## Y8Pt7As5 (space group P4/mmm)
r²SCAN results
average volume per atom: 21.7 Å³ per atom

## NiZrF6 (space group R-3)
r2SCAN+rVV10 results
average volume per atom: 13.1 Å³ per atom

## Hf₅Ru₁₁B₄ (space group P4/m)
r²SCAN results
net spin moment: 0.00 μ_B/atom

## BaCo₂N₂ (space group I4/mcm)
GGA-PBE results
ρ: 5.61 g/cm3
energy relative to competing phases: -57 meV/atom
crystal binding energy relative to isolated atoms: 4.87 eV per atom
density of states at the Fermi level: 0.22 per eV per atom

## Na₅AuAs₂ (space group R3̄m)
r²SCAN results
net spin moment: 0.00 μ_B/atom

## BaIr₂P₂ (space group I4/mmm)
GGA-PBE results
average volume per atom: 20.2 Å³ per atom
expt.: volume 19.58 Å³/atom (diffraction)

## NaF₂(BF₄) (space group P1̄)
r²SCAN results
ρ: 2.33 g/cm3
crystal binding energy relative to isolated atoms: 3.94 eV per atom

## K₂RuBr₆ (space group I4/mmm)
r²SCAN results
ρ: 3.92 g/cm3
energy relative to competing phases: -51 meV/atom
crystal binding energy relative to isolated atoms: 2.91 eV per atom

## HfCo₄Ge₂ (space group P4₂/mnm)
GGA-PBE results
compression modulus: 181 GPa

## Gd₃Ni₃IrGa₂ (space group Imma)
r²SCAN results
average volume per atom: 17.0 Å³ per atom

## MoO(OH) (space group Pmn2₁)
r²SCAN results
ΔEf: -1.48 eV per atom

## CsAgCuF₅ (space group C2/c)
r²SCAN results
net spin moment: 0.00 μ_B/atom